Simulation summary

ε-TiH2 in I4/mmm, at 3 GPa | DFT-PBEsol | elastic stiffness constant C33: 182.8 GPa | elastic stiffness constant C44: 24.93 GPa | Voigt-Reuss-Hill Poisson ratio ν_VRH: 0.415 | longitudinal wave speed c_L in a polycrystal: 7.051 km s⁻¹ | transverse wave speed c_T in a polycrystalline solid: 2.689 km s⁻¹ | Debye temperature from elastic wave velocities: 478.8 K
α-germanium telluride | DFT-PBEsol | elastic stiffness constant C33: 56.54 GPa | elastic stiffness constant C44: 41.00 GPa | Voigt-Reuss-Hill Poisson ratio ν_VRH: 0.197 | longitudinal wave speed c_L in a polycrystal: 3.731 km s⁻¹ | transverse wave speed c_T in a polycrystalline solid: 2.293 km s⁻¹ | Debye temperature from elastic wave velocities: 253.8 K; vs lab value: Poisson's ratio = 0.27 (resonant ultrasound spectroscopy at room temperature), longitudinal speed of sound = 2.98 km/s (polycrystal, 300 K, resonant ultrasound), transverse speed of sound = 1.8 km/s (polycrystal, resonant ultrasound spectroscopy), Debye temperature = 205 K (trigonal, distorted NaCl, calorimetric, three-dimensional Debye fit, 50 K to room temperature)
Cs2HgO2 in I4/mmm | DFT-PBEsol | elastic stiffness constant C33: 58.95 GPa | elastic stiffness constant C44: 7.99 GPa | Voigt-Reuss-Hill Poisson ratio ν_VRH: 0.327 | longitudinal wave speed c_L in a polycrystal: 2.513 km s⁻¹ | transverse wave speed c_T in a polycrystalline solid: 1.274 km s⁻¹ | Debye temperature from elastic wave velocities: 140.4 K
YCo2B2 in I4/mmm | DFT-PBEsol | elastic stiffness constant C33: 200.8 GPa | elastic stiffness constant C44: 111.1 GPa | Voigt-Reuss-Hill Poisson ratio ν_VRH: 0.198 | longitudinal wave speed c_L in a polycrystal: 6.800 km s⁻¹ | transverse wave speed c_T in a polycrystalline solid: 4.172 km s⁻¹ | Debye temperature from elastic wave velocities: 608.7 K
HfTa3B8 in P6/mmm | DFT-PBEsol | elastic stiffness constant C33: 459.9 GPa | elastic stiffness constant C44: 246.6 GPa | maximum zone-centre phonon frequency ω_max of the modelled cell: 815.0 cm^-1 | Voigt-Reuss-Hill Poisson ratio ν_VRH: 0.209 | longitudinal wave speed c_L in a polycrystal: 7.028 km s⁻¹ | transverse wave speed c_T in a polycrystalline solid: 4.263 km s⁻¹
wurtzite indium phosphide in P63mc | DFT-PBEsol | elastic stiffness constant C33: 130.0 GPa | elastic stiffness constant C44: 26.43 GPa | Voigt-Reuss-Hill Poisson ratio ν_VRH: 0.294 | Vickers hardness (empirical model): 4.818 GPa | longitudinal wave speed c_L in a polycrystal: 4.785 km s⁻¹ | transverse wave speed c_T in a polycrystalline solid: 2.586 km s⁻¹; vs lab value: InP (F-43m): Poisson's ratio = 0.36; InP (sphalerite, F-43m): Knoop hardness = 535 kgf/mm² (H15 load); InP (zincblende, F-43m): longitudinal speed of sound = 5.13 km/s (300 K), transverse speed of sound = 3.103 km/s (300 K, one of two shear modes)
Ba2AsCl in R-3m | DFT-PBEsol | elastic stiffness constant C33: 32.82 GPa | elastic stiffness constant C44: 18.80 GPa | Voigt-Reuss-Hill Poisson ratio ν_VRH: 0.260 | longitudinal wave speed c_L in a polycrystal: 3.312 km s⁻¹ | transverse wave speed c_T in a polycrystalline solid: 1.888 km s⁻¹ | Debye temperature from elastic wave velocities: 190.8 K
ordered ZnS0.5Se0.5 in P3m1, -1.5% isotropic strain within the (0001) plane | DFT-PBEsol | elastic stiffness constant C33: 147.3 GPa | elastic stiffness constant C44: 24.69 GPa | E_strain: 5.092 meV/atom | mean biaxial stress (tension positive): -2.264 GPa | Voigt-Reuss-Hill Poisson ratio ν_VRH: 0.326 | longitudinal wave speed c_L in a polycrystal: 4.904 km s⁻¹
wurtzite ZnO in P63mc, at 8 GPa | DFT-PBEsol | elastic stiffness constant C33: 241.1 GPa | elastic stiffness constant C44: 29.15 GPa | Voigt-Reuss-Hill Poisson ratio ν_VRH: 0.416 | longitudinal wave speed c_L in a polycrystal: 6.114 km s⁻¹ | transverse wave speed c_T in a polycrystalline solid: 2.316 km s⁻¹ | Debye temperature from elastic wave velocities: 349.4 K; vs lab value: ZnO (P63mc) at ambient pressure: C33 = 211 GPa, Poisson's ratio = 0.345 (isotropic average of measured elastic constants), longitudinal speed of sound = 6.37 km/s (303 K), transverse speed of sound = 2835 m/s (ceramic, microwave sintered, extrapolated to zero porosity, ultrasonic velocity); ZnO (hexagonal, P63mc) at ambient pressure: C44 = 44 GPa; ZnO (wurtzite, P63mc) at ambient pressure: Debye temperature = 416 K (calorimetric, low-temperature limit)
3R-silver indium oxide, +3% isotropic strain within the (0001) plane | DFT-PBEsol | elastic stiffness constant C33: 281.4 GPa | elastic stiffness constant C44: 13.09 GPa | E_strain: 13.97 meV/atom | mean biaxial stress (tension positive): 5.236 GPa | Voigt-Reuss-Hill Poisson ratio ν_VRH: 0.369 | longitudinal wave speed c_L in a polycrystal: 4.609 km s⁻¹
ordered In0.5Al0.5P0.5As0.5 in P3m1, -0.75% isotropic strain within the (0001) plane | DFT-PBEsol | elastic stiffness constant C33: 145.6 GPa | elastic stiffness constant C44: 27.33 GPa | E_strain: 1.356 meV/atom | mean biaxial stress (tension positive): -1.151 GPa | Voigt-Reuss-Hill Poisson ratio ν_VRH: 0.296 | longitudinal wave speed c_L in a polycrystal: 5.239 km s⁻¹
Nb3CN2 in I4/mmm | DFT-r2SCAN | elastic stiffness constant C33: 580.3 GPa | elastic stiffness constant C44: 116.8 GPa | ħω_p (directional average): 7.984 eV | ω_p (basal plane): 9.310 eV | intraband plasma energy for polarisation parallel to the c axis: 4.228 eV | bulk resistivity × MFP, directional mean: 6.223 10⁻¹⁶ Ω m²